First-principles data

formula; space group; case; measured; method; remark; result
BiLi2NbO6; Fm-3m; fixed Li2TaNbO6 cell; -; WC; -; CBM effective mass 0.28 m0
ordered Ba0.5Sr0.5HfO3; P4/mmm; under biaxial strain of -2% in the (001) plane; -; PET-OMAD-S (machine-learned potential); -; volume per atom 13.6 Å³/atom
B1 InN; -; -; -; DFT-LDA; -; "arithmetic mean of the Voigt and Reuss shear moduli 110.8 GPa; E_VRH 279.2 GPa; elastic stiffness coefficient c11 309.5 GPa; elastic stiffness coefficient c12 136.1 GPa; elastic stiffness coefficient c44 130.5 GPa"
ordered Si0.5Ge0.5; R-3m; under biaxial strain of -0.5% in the (11-20) plane; Si0.5Ge0.5 (diamond-type random alloy, Fd-3m): highest zone-centre phonon 490 cm⁻¹ (film, 300 K, Raman scattering); DFT-LDA; without LO-TO splitting; highest optical phonon frequency at Γ 485 cm⁻¹
ZrSnS4; Pc; -; -; hybrid DFT (HSE06); -; calculated direct band gap 1.244 eV
Ge6Si5Sn; Cm; under uniaxial strain of +1% in the [010] direction; -; DFT (PBEsol); -; "a 13.21 Å; lattice constant b 4.030 Å; c 11.25 Å; density ρ 4.254 g/cm³; mean nearest-neighbour (NN) spacing 2.416 Å; shortest center-to-vertex distance in the Si coordination polyhedron 2.377 Å"
FePb3S4; Cmmm; -; -; SevenNet-0 (machine-learned potential); -; bulk modulus B0 58 GPa
AlCu2Ti; P4/mmm; -; -; DFT (r2SCAN); -; Debye temperature from elastic wave velocities 415.0 K
GeSe6Sn2; P-31m; under biaxial strain of -1.2% in the (0001) plane; -; DFT-LDA; -; volume per atom 23.6 Å³/atom
O4ScTa; P21; -; -; DFT (PBE); -; formation energy -3.16 eV per atom
C49 HfSi2; Cmcm; -; volume 16.23 Å³/atom (diffraction); DFT-LDA; -; volume per atom 15.5 Å³/atom
InSb; -; -; formation enthalpy -30.5 kJ/mol (298.15 K); PET-MAD-S 1.6 (machine-learned potential); -; formation energy -0.24 eV per atom